FeF3 (Fd-3m); r²SCAN; formation energy: -2.6 eV per atom [measured: FeF3 (R-3c): formation enthalpy -1045 kJ/mol, or -2.708 eV/atom (298 K)]
V₂O₅ (C222₁, #20); r²SCAN; formation energy: -2.3 eV per atom [measured: V2O5 (Pmmn): formation enthalpy -373 kcal/mol, or -2.31 eV/atom (298 K)]
Cr₅F₁₂ (P1̄, #2); r²SCAN; largest atomic moment: 3.11 μB; magnetisation: 0.00 T; lead of parallel spins over the best other order: -2.7 meV per magnetic atom
TaI₄Br (Pmmn, #59); r2SCAN+rVV10; formation energy: -0.6 eV per atom
Si₆C₈N₃F₁₅ (P3, #143); r2SCAN+rVV10; shear modulus: 34 GPa; Young's modulus: 84 GPa
Cs₂KAg₃Sb₂ (R3̄m, #166); r²SCAN; formation energy: -0.4 eV per atom
NaNb₃O₆ (Immm, #71); GGA-PBEsol; mean linear thermal expansion at 300 K in the full quasi-harmonic approximation by PBEsol: 7.6 10⁻⁶/K; share of the other modes' expansion at 300 K that stiffening modes cancel, by PBEsol: 0.0 %
SrBe₂N₂ (I4/mcm, #140); r²SCAN; density: 3.75 g/cm³; energy above competing phases: -122 meV/atom; cohesive energy: 5.02 eV/atom
cubic LaScO₃; r²SCAN; computed band gap: 3.3 eV [measured: LaScO3 (Pnma): band gap 6.0 eV (onset of optical conductivity)]
Sr₂SiSe₄ (Ama2, #40); HSEsol; formation energy: -1.6 eV per atom
Ir₂NiSi (I4/mcm, #140); r²SCAN; largest atomic moment: 0.40 μB; magnetisation: 0.12 T; size of the spin polarisation at Fermi level: 16 %; lead of parallel spins over the best other order: 6 meV per magnetic atom
V₃PS₃ (P6₃/m, #176); r²SCAN; density: 3.79 g/cm³; energy above competing phases: 66 meV/atom; cohesive energy: 4.87 eV/atom; states at Fermi level: 0.30 per eV per atom